Formula & Symmetry & System & Functional & Remark & Result & experimental value \\
\hline
magnesium vanadium oxide (MgVO3) & Cmcm & Ga_Mg, substituted fraction x = 1/6 & r2SCAN & - & calculated widest gap near the Fermi level 1.772 eV; calculated gap between filled and empty levels 0.035 eV & - \\
zinc titanium niobium oxide (ZnTiNb2O8) & P2 & v_O× (site 2 of 4), cell size N_atoms = 24 & PBEsol & - & net spin moment of the cell 2 μB; largest spin moment on one atom 0.319 μB & - \\
tin germanide (Sn7Ge9) & P3m1 & v_Ge× (site 9 of 9), cell size N_atoms = 48 & r²SCAN+D3(BJ)-ATM & doubtful: the moment doesn't fit the electron count, so bands are partly filled on this k-mesh & net spin moment of the cell 0.667 μB; largest spin moment on one atom 0.096 μB & - \\
Pd-Ni-Sn compound PdNiSn4 & P4/mmm & (101) facet, 14.6 Å slab & PBEsol & - & surface energy 0.7 J/m2 & - \\
double perovskite La2CoPtO6 & - & (010) facet, 11.6 Å slab & PBEsol & - & largest spin moment on one atom 2.518 μB & - \\
Mn2Ge & - & (10-10) film, about 14 Å thick & HSEsol & - & magnetic moment 2.4 μB/atom & - \\
Sc-Hf-Pt compound ScHfPt6 & P4/mmm & - & r2SCAN & - & density of states within about 0.4 eV of the Fermi level 0.423 states/eV per atom & - \\
Pd-Au-Zn compound PdAu2Zn6 & C2/m & (100) facet, 8.3 Å slab & r2SCAN & doubtful & density of states within about 0.2 eV of the Fermi level 0.346 states/eV per atom & - \\
Hg2Zn3Se3Te2 & Cm & - & PBEsol & - & shear modulus (Hill average) 20.40 GPa; Young's modulus (Hill average) 54.23 GPa; Poisson's ratio (Hill average) 0.329; longitudinal speed of sound in a polycrystal 3.450 km/s; transverse speed of sound in a polycrystal 1.742 km/s; elastic Debye temperature 194.0 K & - \\
Sr-Pt-In-Sn compound Sr3PtIn3Sn2 & P-62m & - & r²SCAN-L & - & formation energy -0.7 eV/atom & - \\
PbPo & Fm-3m & neutral Pb-on-Po antisite, 32-atom cell, Po-rich & LDA & doubtful & formation energy 1.8 eV & - \\
manganese nitride (Mn3N2) & I4/mmm & - & BEEF-vdW & - & density of states within about 0.4 eV of the Fermi level 0.609 states/eV per atom; largest spin moment on one atom 2.747 μB & ordered moment = 3.4 μB (for Mn, 11 K, neutron powder diffraction) \\
Ni-Sn compound NiSn4 & P4/nbm & - & HSE06 & - & density of states within about 0.4 eV of the Fermi level 0.384 states/eV per atom & - \\
tungsten aluminum oxide (WAlO4) & C2/m & Sb_Al, substituted fraction x = 1/8 & TM & - & calculated widest gap near the Fermi level 0.511 eV; calculated gap between filled and empty levels 0.175 eV & - \\
Pd8Ag5Au & C2/m & - & PBEsol & - & density of states within about 0.4 eV of the Fermi level 0.947 states/eV per atom; energy of mixing from Pd4Au3 and Pd4Ag3 in the Immm structure -3.616 meV/atom & - \\
VMo2CrN4 & P-6m2 & (11-20) surface, 6.9 Å film & HSE06 & doubtful: it includes the strain energy of another functional's geometry & surface energy 2.8 J/m2 & - \\
fergusonite LuTaO4 & C2/c & Fe_Ta, substituted fraction x = 1/4 & BEEF-vdW & - & substitution energy 7.5 eV & - \\
nickel germanide (Ni3Ge) & Pmmn & (001) facet, 8.6 Å slab & r2SCAN & - & density of states within about 0.2 eV of the Fermi level 0.947 states/eV per atom & - \\
lanthanum yttrium oxide (LaY3O6) & R3 & v_La×, 70-atom host supercell, chemical potentials taken from the elemental phases & r²SCAN+rVV10 & - & formation energy 13.2 eV & - \\
Hf-Pt-Ga-Bi compound Hf2Pt2GaBi & I-42d & - & PET-OMAD-S (machine-learned potential) & - & volume 21 Å³/atom & - \\
Y3Sc2Sb3 & P63/mcm & La substituting for Y, 8.33% La & PBEsol & - & density of states within about 0.4 eV of the Fermi level 0.834 states/eV per atom & - \\
MnCr3Ga2 & Amm2 & - & r2SCAN & - & volume 12 Å³/atom & - \\
MgPt2Ga & Fmmm & - & PBEsol & - & volume 15 Å³/atom & - \\
Si2CN4 & Aea2 & Ir_Si, with 25% iridium & B1WC & - & calculated widest gap near the Fermi level 2.015 eV; calculated gap between filled and empty levels 1.163 eV; net spin moment of the cell 1 μB; largest spin moment on one atom 0.515 μB & - \\